Calculated properties

Formula, Space group, Case, Method, Remark, Result, measured
B2 ruthenium monoaluminide(110) surface, -, film 10.5 angstroms in thickness, PET-MAD-S 1.6 (machine-learned potential), -, surface energy 2.45 J/m², -
LaRu2P2, I4/mmm, "Ba substituting for La, 1 in 5", DFT (r2SCAN), -, substitutional energy 0.92 eV, -
BiSbSeTe2, P1, "neutral tellurium vacancy (site 4 of 4), pure-element reservoirs, 30-atom supercell", DFT-PBEsol, -, formation energy 1.62 eV, -
ScSbSe2Te, R3m, "sheet, 1 layer", PBE+D3(BJ), -, E_form -0.82 eV atom⁻¹, -
ordered W0.5Mo0.5Te2, P-6m2, "iodine on the tellurium site (next to 3 W), 1 of 16 replaced", rev-vdW-DF2, -, lattice parameter a 3.531 Å; c-axis length 14.06 Å; avg. dopant–NN distance (3 neighbors) 2.779 Å; relative change in volume per atom -0.437 %, -
GaIn2Sb3, P3m1, "silicon on the indium site (site 2 of 4), doped with 25% silicon", DFT-PBE, -, lattice parameter a 4.576 Å; c-axis length 21.83 Å; avg. dopant–NN distance (4 neighbors) 2.689 Å; relative change in volume per atom -3.144 %, -
Zn3CaO4, Amm2, "nitrogen on the oxygen site (next to 2 Ca and 2 Zn), doped with 25% nitrogen", DFT (r2SCAN), -, lattice parameter a 3.329 Å; unit-cell parameter b 7.938 Å; c-axis length 8.534 Å; avg. dopant–NN distance (4 neighbors) 2.082 Å; relative change in volume per atom 2.843 %, -
Sn2GeSe6, P-31m, -, PBE+D3(BJ), -, elastic stiffness c33 32.08 GPa; elastic stiffness c44 9.35 GPa, -
ordered Sn0.25Ge0.75, P-4m2, -, DFT (LDA), -, average DOS within approximately ±0.4 eV of the Fermi level 0.048 states/eV per atom, -
AlIn2NP2(11-20) surface, P3m1, film 3.8 angstroms in thickness, hybrid DFT (HSE06), -, CBM depth below vacuum 3.38 eV, -
hexagonal molybdenum(IV) telluride, -, "neutral oxygen interstitial defect, supercell size: 24 atoms, chemical potential limit: Te-rich", DFT-PBE, doubtful: it includes the strain energy of another functional's geometry, formation energy -0.50 eV, -
orthorhombic argentic fluoride, -, -, r2SCAN+D3(BJ), -, volume 13.6 Å3/atom, volume = 13.59 Å³/atom (diffraction)
SrLiSb(010) surface, Pnma, film 7.1 angstroms in thickness, DFT (LDA), -, CBM depth below vacuum 2.43 eV, -
ordered Hf0.5Zr0.5C, P4/mmm, "oxygen on the carbon site (next to 2 Hf and 4 Zr), doped with 6.25% oxygen", DFT-PBE, -, average DOS within approximately ±0.4 eV of the Fermi level 0.176 states/eV per atom, -
FeB-type lanthanum monosilicide(010) surface, -, film 10.0 angstroms in thickness, DFT (r2SCAN), -, work function φ 2.91 eV, -
TiSn3O8, P3m1, -, optB88-vdW, -, electron effective mass 0.47 m_e, -
MoW2Si4Ge2(001) surface, C2, film 6.7 angstroms in thickness, DFT-PBE, -, work function φ 4.40 eV, -
diantimony triselenide, Pnma, "2D sheet, thickness 1 layer", r2SCAN0, -, CBM depth below vacuum 3.87 eV, Sb2Se3 (Pnma): electron affinity = 4.15 eV
Si2N2O, -, "(110) film, about 9 Å thick, with P for the outermost N", PW91, -, calculated energy gap 1.86 eV, -
InGaSeTe, Cm, "sheet, 2 layers", r2SCAN+D3(BJ), doubtful, ionization energy 5.41 eV, -
In2Cu3ScO6(010) surface, C2/m, film 4.9 angstroms in thickness, DFT (LDA), doubtful: it includes the strain energy of another functional's geometry, surface energy 1.17 J/m², -
Se3S, Im-3m, -, AM05, doubtful: the cell and its end members may not have kept one structure, enthalpy of mixing ΔH_mix with respect to pure Pm-3m sulfur and Pm-3m selenium 14.37 meV atom⁻¹, -
rutile vanadium(IV) oxide, -, "neutral vanadium vacancy, 24-atom supercell", DFT (LDA), -, average outward displacement of the defect's nearest neighbors 0.099 Å; maximum host-atom displacement Δr_max 0.279 Å, -
ordered Ga0.75Al0.25N, C2/m, -, DFT-PBE, -, separation of the closest pair of atoms 2.073 Å, -
Bi2In2Ni3(001) surface, C2/m, film 5.1 angstroms in thickness, DFT (r2SCAN), -, work function φ 4.18 eV, -
CsRbCl2, P-3m1, "(10-10) surface, 16.0 Å film", DFT-PBE, -, CBM depth below vacuum 1.71 eV, -
HgCd3Cl5Br3, Cm, -, HSE06@PBE, -, calculated lowest direct bandgap 3.519 eV, -
ordered MoSe1.5Te0.5, P3m1, -, r2SCAN+D3(BJ), -, lattice parameter a 3.358 Å; c-axis length 13.27 Å, -
thenardite (Na2SO4), Fddd, "(010) surface, 4.9 Å film", MACE-MPA-0 (machine-learned potential), -, surface energy 0.33 J/m², -
ordered SrTe0.25Se0.75, Pm-3m, -, DFT-PBEsol, -, ρ 4.704 g/cm3; mean nearest-neighbour distance 3.160 Å; lattice parameter a 6.319 Å; mean Te–neighbor distance (6 nearest neighbors) 3.160 Å; mean Se–neighbor distance (6 nearest neighbors) 3.160 Å, -
orthorhombic ZnSiN2, Pna21, "(010) surface, 15.6 Å film", DFT-PBEsol, -, surface energy 2.18 J/m², -
HfSiO4, Cmmm, "(010) surface, 13.1 Å film", DFT-PBEsol, doubtful: it includes the strain energy of another functional's geometry, surface energy 1.43 J/m², -